Ca<sub>2</sub>SbN<sub>3</sub> in C2/c by LDA => calculated minimum vertical band gap 1.350 eV
Hg5SSeTe3 in Cm by HSE => calculated energy gap 0.0 eV
Ga3Al2P5 in I-4m2 by PBEsol+D3(BJ)+SOC => volume 20 Å3/atom
sodium hexafluoroplatinate in Fm-3m by rev-vdW-DF2 (remark: doubtful: it includes the strain energy of another functional's geometry) => formation energy per atom -2.1 eV/atom
Sc<sub>2</sub>AsTe in P6<sub>3</sub>/mmc, under biaxial strain of -1% in the (0001) plane by r²SCAN (remark: without LO-TO splitting) => highest-frequency Γ mode without LO–TO splitting 268 cm-1
YCuTl<sub>5</sub> in P4/mmm by r²SCAN (remark: without LO-TO splitting) => highest-frequency Γ mode without LO–TO splitting 129 cm-1
CaCo2SiSb in I4mm by PBEsol+DMFT => long-time d-shell moment in the paramagnet (maximum over sites) 0.194 Bohr magnetons, largest instantaneous d-shell moment m<sub>inst</sub> 1.372 Bohr magnetons, QP mass enhancement 1.382
AgCuSn in Amm2 by HSE => density of states N(E) averaged over approximately E<sub>F</sub> ± 0.2 eV 0.269 states/eV per atom, average Fermi velocity 11.38 10⁵ m/s
MAX-phase niobium gallium carbide by HISS => density of states N(E) averaged over approximately E<sub>F</sub> ± 0.2 eV 0.341 states/eV per atom
BaSr2CaS4 in Cmmm by r²SCAN+D3(BJ)+SOC => formation energy per atom -2.5 eV/atom
SbSeBr in Cmc21 by r²SCAN+D3(BJ) => volume 30 Å3/atom
Zr2C in R-3m by r²SCAN (remark: doubtful: two programs disagree under PBEsol) => mean NN distance 2.300 angstrom
Pb<sub>3</sub>SiO<sub>8</sub> in Cmmm by PET-OMAD-S (machine-learned potential) => volume 12 Å3/atom
Ta<sub>3</sub>W in Cmcm by r²SCAN => ρ<sub>calc</sub> 17.34 g/cc, mean NN distance 2.810 angstrom, lattice parameter a 6.539 angstrom, b 9.220 angstrom, unit-cell parameter c 4.618 angstrom, average nearest-neighbor distance at the 8-coordinate Ta site 2.832 angstrom
Al5Y in P4/mmm by BEEF-vdW (remark: without LO-TO splitting) => highest-frequency Γ mode without LO–TO splitting 336 cm-1
indium nitride by PET-OMAD-S (machine-learned potential) => bulk modulus 129 GPa [lab value: bulk modulus = 126 GPa (powder)]
B2 VRu in Pm-3m by GGA-PBEsol (remark: without LO-TO splitting) => highest-frequency Γ mode without LO–TO splitting 87 cm-1
HfPd3 in Pm-3m by MS-PBEl => volume 16 Å3/atom [lab value: HfPd3 (P63/mmc): volume = 15.57 Å³/atom (diffraction)]
NbNi2Ga in Fm-3m, on the lattice of VNi2Ga by r²SCAN+rVV10 => density of states N(E) averaged over approximately E<sub>F</sub> ± 0.2 eV 0.504 states/eV per atom, average Fermi velocity 3.717 10⁵ m/s, maximum local spin moment 0.000 Bohr magnetons
NbV<sub>2</sub>In<sub>3</sub> in C2/m by r²SCAN => formation energy per atom 0.1 eV/atom
V2Ru3Zn in P4/mmm by r²SCAN => ρ<sub>calc</sub> 9.746 g/cc, mean NN distance 2.543 angstrom, mean nearest-neighbour (NN) distance of zinc for a coordination number of 14 2.785 angstrom
GeSi<sub>2</sub> in P-3m1, under biaxial strain of +1% in the (0001) plane by evGW@r²SCAN => calculated minimum vertical band gap 1.793 eV
Ca3Al2As4 in C2/c, -1.2% biaxial strain in the (010) plane by PET-MAD-S 1.6 (machine-learned potential) => volume 24 Å3/atom
LaInSe<sub>2</sub> in P2<sub>1</sub> by GGA-PBEsol (remark: doubtful: it relaxed to a cell whose proportions differ from the given one's by over 8%) => calculated energy gap 0.1 eV
TiInSeS in R3m by optB88-vdW (remark: doubtful: it includes the strain energy of another functional's geometry) => formation energy per atom -1.0 eV/atom
ordered In<sub>0.2</sub>Al<sub>0.8</sub>Sb in Cm, cell parameters taken from GaAl<sub>4</sub>Sb<sub>5</sub> by r²SCAN => frequency of the lowest Γ-point optical mode (negative values denote imaginary frequencies) 43.55 cm-1, mean electronic dielectric constant ε<sub>∞</sub> 10.62, directionally averaged long-wavelength refractive index 3.259
CaRh<sub>2</sub>GaSi in I4mm, under 5 GPa by HSE (remark: without LO-TO splitting) => highest-frequency Γ mode without LO–TO splitting 393 cm-1
BiSBr in P63mc, on the lattice of BiSeBr by HSE06+D3(BJ) => calculated minimum vertical band gap 2.507 eV [lab value: BiSBr (Pnma): smallest direct gap = 1.97 eV (nanostructure, diffuse reflectance)]
BaCd<sub>2</sub> in Fd-3m by HSE (remark: doubtful: it includes the strain energy of another functional's geometry) => formation energy per atom -0.3 eV/atom
La<sub>2</sub>Ni<sub>2</sub>O<sub>3</sub>N in Fmmm by GAM (remark: doubtful: it includes the strain energy of another functional's geometry) => ΔH<sub>mix</sub> relative to LaNiO<sub>2</sub> (P4/mmm) and LaNiN<sub>2</sub> (P4/mmm) -32.79 meV/atom
ScPdAs in F-43m by WC => formation energy per atom -1.1 eV/atom
Al4CN2O in I-42m, at 12 GPa by HSE => calculated energy gap 3.1 eV